Computed values

| Formula | Symmetry | Case | Method | Remark | Result | expt. |
|---|---|---|---|---|---|---|
| MoV3 | No. 63 | (001) face, 4.3 Å film | vdW-DF3-opt2 | - | density of states within about 0.2 eV of the Fermi energy 1.567 states/eV per atom | - |
| V2MgO4 | No. 141 | vanadium-site Cd (Cd_V), 1 in 8 | HSE | - | total spin moment per cell 1 μB; maximum local spin moment 1.648 μB | - |
| Sn3In3SrBa2H3 | No. 146 | - | r²SCAN | - | atomic volume 26.2 A^3/atom | - |
| MgLaCoAl2 | P4/mmm | Pt substituting for Co, 1 in 8 | r²SCAN | - | unit-cell parameter a 4.600 Å; cell parameter along the c axis 4.782 Å; ⟨d_NN⟩ (dopant site, 6-fold coordination) 2.440 Å; lattice volume change on a per-atom basis 1.617 % | - |
| ScZr2In3 | Cmmm | - | r²SCAN | - | unit-cell parameter a 4.460 Å; cell parameter along the b axis 13.41 Å; cell parameter along the c axis 4.408 Å; ρ 7.202 g cm⁻³; mean nearest-neighbour distance 3.135 Å; smallest interatomic separation 3.135 Å | - |
| AuScBaTe3 | No. 11 | (110) face, 11.5 Å film | r²SCAN | - | computed energy gap 1.21 eV | - |
| Zn2Rh4Sr3 | No. 12 | (001) face, 8.3 Å film | GGA-PBEsol | - | specific surface energy 1.07 J m-2 | - |
| NbSi4C5 | R3m | neutral C vacancy (site 4 of 5), 40-atom cell, from the pure elements | GGA-PBEsol | - | energy of formation 1.47 eV | - |
| AuCuRb2O4 | No. 38 | - | HSE | - | atomic volume 21.1 A^3/atom | - |
| Zn2HgTe3 | No. 119 | (100) face, 8.8 Å film | DFT-LDA | - | VBM depth below vacuum 5.24 eV | - |
| Ga3AlSeTe5 | Cm | N substituting for Se, 1 in 5 | r2SCAN+rVV10 | doubtful: it includes the strain energy of another functional's geometry | energy of substitution 2.74 eV | - |
| Mo5NbTi3 | No. 44 | - | GGA-PBEsol | - | computed energy gap 0.00 eV | - |
| PbTe | No. 194 | - | GGA-PBEsol | - | atomic volume 33.7 A^3/atom | PbTe (Fm-3m): volume = 29.18 Å³/atom (diffraction) |
| HgBeS2 | No. 31 | (010) face, 15.3 Å film | HISS | - | computed direct gap E_g,dir 2.532 eV | - |
| Ag2La4HgSn | Pmmm | Pb substituting for Sn, 1 in 4 | GGA-PBEsol | - | density of states within about 0.4 eV of the Fermi energy 0.964 states/eV per atom | - |
| Pt8Ge | I4/mmm | - | PET-MAD-S 1.6 (machine-learned potential) | - | G_VRH 28.18 GPa; Hill-averaged Young's modulus 80.88 GPa; elastic stiffness constant C11 251.8 GPa; elastic stiffness constant C12 164.9 GPa; elastic stiffness constant C13 200.9 GPa; elastic stiffness constant C33 231.6 GPa | - |
| SnGeSi10 | P3m1 | Al substituting for Si (site 9 of 10), 1 in 40 | HSE | - | computed largest energy gap near the Fermi level 0.403 eV; computed gap between the highest occupied and lowest unoccupied levels 0.000 eV | - |
| beta-Hg | No. 139 | neutral vacancy (VHg), 32-atom cell | GGA-PBEsol | - | density of states within about 0.4 eV of the Fermi energy 0.221 states/eV per atom | - |
| In2Pt4LaCa | No. 187 | - | r²SCAN | - | unit-cell parameter a 4.604 Å; cell parameter along the c axis 9.227 Å; ρ 11.65 g cm⁻³; mean nearest-neighbour distance 2.837 Å; smallest interatomic separation 2.744 Å | - |
| LaAuO | P4/nmm | Zn substituting for Au, 1 in 16 | r2SCAN+rVV10 | - | energy of substitution 0.65 eV | - |
| CdPd5P | No. 123 | P-site As (AsP), 1 in 4 | r²SCAN | - | energy of substitution 0.58 eV | - |
| Ta2Si | Pnma | (100) surface, 6.7 Å film | HSE | - | density of states within about 0.2 eV of the Fermi energy 0.486 states/eV per atom | - |
| HfTlS2F | No. 11 | neutral S monovacancy (VS) (2-fold site), 30-atom cell, from the pure elements | r2SCAN+SOC | doubtful: it includes the strain energy of another functional's geometry | energy of formation 4.12 eV | - |
| thortveitite-type In2Ge2O7 | No. 12 | - | GGA-PBEsol | - | atomic volume 13.0 A^3/atom | volume = 12.54 Å³/atom (diffraction) |